C₂SiTi (P3m1, #156), vanadium replacing silicon (site 2 of 2), +2% biaxial strain in the (0001) plane (indexed on the ordered cell), 25% V doping by DFT-LDA (remark: doubtful: the moment doesn't fit the electron count, so bands are partly filled on this k-mesh) → total magnetic moment per cell 0.732 μB, maximum site-projected spin moment 0.370 μB
MnV (Pm3̄m, #221), (1 1 0)-oriented surface, 10.2 Å slab by DFT (PBE) (remark: doubtful) → avg. NN distance r_NN 2.441 Å, extent of the slab's atomic coordinates along the surface normal 8.125 Å, minimum nearest-neighbour distance 2.372 Å
C₇Si (P4̄2m, #111), neutral interstitial hydrogen, 32-atom simulation cell, +0.8% equibiaxial strain parallel to (001) by vdW-DF-cx → computed widest DOS gap near the Fermi level E_F 1.020 eV, computed occupied-unoccupied gap 0.155 eV
GePdPtSi (Pmn2₁, #31), (1 0 0)-oriented surface, 7.2 Å slab by DFT (PBEsol) → electronic density of states near the Fermi level (within about 0.2 eV) 0.393 states/eV per atom
CuFeNi (P3m1, #156), (112̄0)-oriented surface, 3.7 Å slab by DFT (PBEsol) → avg. NN distance r_NN 2.364 Å, extent of the slab's atomic coordinates along the surface normal 2.423 Å, minimum nearest-neighbour distance 2.262 Å
Mo2C (Pbcn) by DFT (PBE) → electronic density of states near the Fermi level (within about 0.4 eV) 0.559 states/eV per atom
Rh₂Si₂Th (I4/mmm, #139), (1 0 0)-oriented surface, 8.1 Å slab by DFT (PBEsol) (remark: doubtful) → electronic density of states near the Fermi level (within about 0.2 eV) 0.501 states/eV per atom
Al₂CoPt (Pmc2₁, #26), (0 1 0)-oriented surface, 10.3 Å slab by DFT (PBEsol) → electronic density of states near the Fermi level (within about 0.2 eV) 0.760 states/eV per atom
AlCNbTi (P3̄m1, #164), vanadium replacing niobium, V doping level: 25% by DFT (PBE) → electronic density of states near the Fermi level (within about 0.4 eV) 0.380 states/eV per atom
Ca2Co2O5 (Pbam) by DFT (PBEsol) → electronic density of states near the Fermi level (within about 0.4 eV) 0.612 states/eV per atom, spin polarisation of the electronic states near the Fermi level -69.19 %, maximum site-projected spin moment 1.646 μB
Au₃Cu₃Sn₂ (Amm2, #38), neutral tin-site vacancy (site 2 of 2), relative to the pure elements, supercell of 32 atoms by r2SCAN meta-GGA (remark: doubtful: it includes the strain energy of another functional's geometry) → defect formation energy 0.10 eV
GeHfO₈Zr₂ (I4̄, #82) by MACE-MPA-0 (machine-learned potential) → V/N 11.3 Å³ per atom
iron palladium (FePd) (R3̄m, #166), (112̄0)-oriented surface, 8.0 Å slab by DFT (PBE) (remark: doubtful: it includes the strain energy of another functional's geometry) → E_surf 1.80 J/m2
BaSr₄ (R3̄m, #166), (0001)-oriented surface, 17.2 Å slab by r2SCAN meta-GGA → avg. NN distance r_NN 4.255 Å, extent of the slab's atomic coordinates along the surface normal 14.08 Å, minimum nearest-neighbour distance 4.231 Å
AuSn₄ (Ccce, #68), (1 1 0)-oriented surface, 11.4 Å slab by PBE+D3 (remark: doubtful: it includes the strain energy of another functional's geometry) → E_surf 0.65 J/m2
disilicon dinitride oxide (Si₂N₂O) (Cmc2₁, #36), (0 1 0)-oriented surface, 11.1 Å slab by r²SCAN+D4 → electron affinity χ 3.10 eV
AlAs₂Ga (P4/mmm, #123), (1 1 0)-oriented surface, 13.4 Å slab by PBE+D3(BJ) → electronic density of states near the Fermi level (within about 0.2 eV) 0.598 states/eV per atom
TiVSi4 (Amm2), (010) surface, 5.2 Å film by DFT (PBEsol) → work function φ 4.58 eV
AgAl₃Na₂O₆ (C2/m, #12), tin replacing aluminum (site 2 of 2), on 1 of 12 sublattice sites by optB88-vdW → computed widest DOS gap near the Fermi level E_F 1.983 eV, computed occupied-unoccupied gap 0.000 eV
Mo₄S₆SeTe (Cm, #8) by r²SCAN+D3(BJ) → computed widest DOS gap near the Fermi level E_F 0.562 eV, computed occupied-unoccupied gap 0.562 eV
Ba₂F₈FeNi (Cm, #8) by DFT (PBEsol) (remark: doubtful) → electronic density of states near the Fermi level (within about 0.4 eV) 0.318 states/eV per atom, spin polarisation of the electronic states near the Fermi level -99.97 %
MoNb, (100)-cut slab, t ≈ 8 Å, outermost Mo atoms replaced with Re by RPBE → work function φ 3.73 eV
cubic aluminum phosphide, (1 1 0)-oriented surface, 5.8 Å slab by DFT-LDA → ionisation energy 5.62 eV
skippenite (Bi₂Se₂Te) (R3̄m, #166) by PBE0@PBE → computed smallest direct gap 1.478 eV; vs measured: Bi2Se2Te (alloy, R-3m): band gap = 0.25 eV (ARPES at 10-80 K)